Calculated properties

Compound & Symmetry & System & experiment & Theory & Remark & Result \\
\hline
magnesium-doped GaP with a dopant concentration of 10^19.3 cm⁻³, annealed at 475 °C after growth at 1000 °C, an anion share of 0.6 and a hydrogen partial pressure of 10^−1 bar & - & - & - & VASP (PBEsol with hybrid band edges) & - & log10 of the holes per cm³ 18.76; acceptor level 0.0392 eV; supersaturation 0.277 eV \\
Ca₃S₂F₂ & #166 & - & - & r²SCAN & - & net moment 0.0 μB/atom \\
PrAgAl₃ & #107 & - & - & r²SCAN & - & volume 21 Å³/atom \\
rubidium tetrafluoroaluminate (RbAlF₄) & #127 & - & - & r²SCAN & - & energy of formation -3.7 eV/atom \\
niobium diarsenide (NbAs₂) & #12 & (401̄) facet & - & r²SCAN & - & work function 5.0 eV \\
ThCuSb₂ & #129 & - & - & PBEsol & - & volume 23 Å³/atom \\
SnS (dopant: Tl, doping density: 10^17.7/cm³, growth: 360 °C at anion share 1) & - & - & - & HSE (33% exact exchange) defect energies in mass action & - & log10 of the holes per cm³ 18.49; supersaturation -0.286 eV \\
scandium niobate (ScNbO₄) & #88 & - & - & r²SCAN & - & energy of formation -3.3 eV/atom \\
Pd(111) at −2% strain, 60 °C & - & - & - & RPBE energies in a Boltzmann average over cells with 0 to 3 CO & - & CO coverage 0.50 ML \\
Cs₂SbF₅ & #63 & - & - & GW (G0W0@r2SCAN) & - & calculated band gap 8.1 eV \\
PbThI6 & R-3 & - & - & r2SCAN+rVV10 & - & energy of formation -1.1 eV/atom \\
Pb2SnO6 & P-31m & - & - & r2SCAN+rVV10 & - & energy of formation -1.1 eV/atom \\
mercury impurity in a 700-nanometer Ga₂₁In₁₅N₃₆ film doped to a level of 1 × 10¹⁷ per cubic centimeter & - & - & - & drift-diffusion with HSE06 capture coefficients and PBE+U band edges corrected to HSE06 & - & open-circuit voltage 1.49 V \\
Heusler YPd₂Pb & - & - & - & r2SCAN+rVV10 & - & density 10.72 g/cm³; energy above competing phases 7 meV/atom; cohesive energy 4.83 eV/atom; states at Fermi level 0.46 per eV per atom \\
Ba₃In₂O₅Se & #123 & - & - & r²SCAN & - & volume 19 Å³/atom \\
orthorhombic strontium plumbate & #62 & - & band gap = 1.76 eV (optical) & r2SCAN+rVV10 & - & calculated band gap 1.0 eV \\
As2O5 & C2/c & - & - & r²SCAN & - & net moment 0.0 μB/atom \\
GaAs-based alloy (GaSb fraction: 20%, dopant: Be, doping level: 10^18.16/cm³, growth temp.: 400 °C, anion share: 0.55) & - & - & - & VASP (PBEsol with hybrid band edges) & an upper limit & log10 of the compensating charge per cm³ 12 \\
ordered Mg₀.₂Zn₀.₈Cl₂ & #166 & - & - & r2SCAN+rVV10 & - & energy of formation -1.6 eV/atom \\
TcAuAl2 & P4/mmm & - & - & r²SCAN & - & net moment 0.0 μB/atom \\
Ag₁₁Sb & #63 & (010) facet & - & r²SCAN & - & work function 4.5 eV \\
LuSF & #87 & - & LuSF (R-3m): volume = 18.72 Å³/atom (diffraction) & r²SCAN & - & volume 20 Å³/atom \\
K₂Th₅Si₁₂ & #71 & - & - & PBE & - & volume 23 Å³/atom \\
Pt₅Au & #123 & (001) facet & - & PET-MAD & - & energy of H2's fragments side by side by a learned potential, which relaxed the structures -1.21 eV \\
NdNi₄In & #216 & (110) facet & - & RPBE & - & adsorption energy of whole CO in RPBE -1.82 eV \\
NbIO₆ & #149 & - & - & r2SCAN+rVV10 & - & energy of formation -1.2 eV/atom \\
scandium tellurate (Sc₂TeO₆) & #150 & - & - & r²SCAN & - & volume 12 Å³/atom \\
Cs₂PbO₂ & #14 & - & - & r2SCAN+rVV10 & - & volume 27 Å³/atom \\
CdSc2Se4 & Fd-3m & - & - & HSE06+D3 & - & calculated least direct gap 1.31 eV; density 5.01 g/cm³; energy above competing phases 0 meV/atom \\
copper tungsten sulfide (Cu₂WS₄) & #111 & - & - & r2SCAN+rVV10 & - & net moment 0.0 μB/atom \\
norsethite barium magnesium carbonate & #167 & - & - & HSE06+D3 & - & calculated band gap 6.4 eV \\
LiPO3 & P31 & - & LiPO3 (monoclinic, P2/c): formation enthalpy = -1254.8 kJ/mol (298 K) & r2SCAN+rVV10 & - & energy of formation -2.5 eV/atom \\